Compound; Symmetry; System; Theory; Remark; Result; lab value
Ti3P-type Nb3Si; P42/n; interstitial S; r²SCAN; -; "binding energy of one added S atom 0.20 eV; volume that one added S atom takes up 15.6 Å³; change of the cell's net moment with one S atom added 0.00 μB"; -
MgMnTe2; P-3m1; -; r2SCAN+rVV10; -; volume 25.3 Å³/atom; -
Cu3Au-type InPt3; -; -; r²SCAN; -; volume 16.2 Å³/atom; volume 15.86 Å³/atom (diffraction)
Mg2N2Zr; P-3m1; neutral vacancy on the N sublattice (VN); r2SCAN+rVV10; -; change of the net moment by a vacancy 0.00 μB; -
Ga2LiPd; Fm-3m; -; r²SCAN; -; volume 14.2 Å³/atom; volume 13.87 Å³/atom (diffraction)
defect chalcopyrite CdIn2Te4; -; -; r²SCAN; -; bulk modulus 25 GPa; -
alpha-Fe2O3; R-3c; -; r2SCAN+U+rVV10; -; bulk modulus 220 GPa; bulk modulus 207 GPa (hematite, 298 K, adiabatic, polycrystalline average)
Zn; Fm-3m; -; r2SCAN+rVV10; -; volume 14.1 Å³/atom; Zn (P63/mmc): volume 15.21 Å³/atom (diffraction)
FeGa7Pt8Sn8; F-43m; element: Fe; r2SCAN, contact part; -; contact hyperfine field at Fe 3.3 T; -
Cd3O4Sr; Cmmm; -; r²SCAN; -; "density 7.28 g/cm³; energy above competing phases 22 meV/atom; cohesive energy 3.70 eV/atom"; -
Cd2MgSSe2(100) surface; Cmc2_1; -; r2SCAN+rVV10; -; surface energy 0.47 J/m2; -
Fe2Co5Ni5; C2/m; (311) surface; r²SCAN; -; "adsorption energy of H by r2SCAN -0.66 eV; adsorption energy of O by r2SCAN -0.50 eV; adsorption energy of H less that of O by r2SCAN -0.17 eV"; -
CuPPtS2; Cmc2_1; -; an optimally tuned hybrid (PBE-based); -; "tuned share of exact exchange at short range 23.1 %; spread of the Wannier function that it's tuned on 0.88 Å²"; -
Hf4N8Sc3; C2/m; -; r²SCAN; -; energy of formation -1.96 eV/atom; -
Co3Pd4; C2/m; (112) surface; r²SCAN; on (112), C next to Co, H to Co and Pd; "barrier to splitting adsorbed CH4 in r2SCAN 1.09 eV; barrier to splitting gaseous CH4 in r2SCAN 0.993 eV; transition-state energy for splitting CH4 in r2SCAN 0.99 eV"; -
Ta3Ga2; P4/mbm; (211) surface; r²SCAN; on (211), with the saddle 1.41 eV below the gas; barrier to splitting gaseous N2 in r2SCAN 0.00 eV; -